Computed values

According to SCAN+rVV10, ThTl2F6 (P-62m) has a volume of 17.0 Å³/atom.

At the HSE level, LuAl2Si2 (P-3m1) ((0001) in-plane biaxial strain of +0.8%) shows a volume of 19.6 Å³/atom.

At the HSE level, Ta4Nb7Mo (I4/mmm) shows a volume of 17.7 Å³/atom.

At the HSE level, scheelite-type BaWO4 (I41/a) shows a volume of 17.0 Å³/atom.

At the LDA level, RbTaSI4 (C2) shows a volume of 34.0 Å³/atom.

According to MACE-MPA-0 (machine-learned potential), NaAg2InCl6 (R3) (-4.5% biaxial strain in the (0001) plane) has a volume of 24.8 Å³/atom.

At the MACE-MPA-0 (machine-learned potential) level, Ti2SeO (P-62m) shows a volume of 14.0 Å³/atom.

According to r²SCAN-L, ordered Cs0.5Rb1.5Se (P-4m2) has a volume of 44.5 Å³/atom.

According to r²SCAN+rVV10, BaPd2Zn (R-3m) has a volume of 22.9 Å³/atom.

According to HSE, WTiRuNi (Pmmm) has a volume of 13.7 Å³/atom.

According to SevenNet-l3i5 (machine-learned potential), LaTiPt2Ge2 (P-3m1) has a volume of 19.5 Å³/atom.

According to GGA-PBEsol, Al3NSb2 (I-4m2) has a volume of 20.8 Å³/atom.

According to HSE, ZnSe (P42/mnm) has a volume of 24.4 Å³/atom. When ZnSe (F-43m) is measured, the volume is 22.76 Å³/atom (diffraction).

According to GGA-PBEsol, NbTiN (P4/nmm) has a volume of 12.7 Å³/atom.

At the GGA-PBEsol level, CoPt3Al4 (R3) (under an applied pressure of 1.5 GPa) shows a volume of 13.7 Å³/atom.

At the r²SCAN+SOC level, TaNb2RuN4 (Pmm2) shows a volume of 10.6 Å³/atom.

According to MACE-MPA-0+D3(BJ) (machine-learned potential), Rb2NaIrCl6 (Fm-3m) has a volume of 26.3 Å³/atom.

At the GAM level, ordered Cd0.5Zn0.5Se (I-42d) shows a volume of 28.0 Å³/atom.

At the GGA-PBEsol level, GaAl2As3 (P3m1) ((11-20) in-plane biaxial strain of +2.4%) shows a volume of 23.8 Å³/atom.

At the MACE-MPA-0 (machine-learned potential) level, MgSiO3 (Ibam) shows a volume of 14.4 Å³/atom. Experiment gives MgSiO3 (Pbca) a volume of 10.41 Å³/atom (diffraction).

According to AM05, Cs2Sb2STe2Se (P1) has a volume of 43.7 Å³/atom.

At the HSE level, WSe3 (Imma) shows a volume of 22.8 Å³/atom.

According to HISS, Hf2NiAl (Pmm2) has a volume of 17.5 Å³/atom.

At the GGA-PBEsol level, Mo2Fe (P-3m1) (at 2.5 GPa) shows a volume of 13.8 Å³/atom.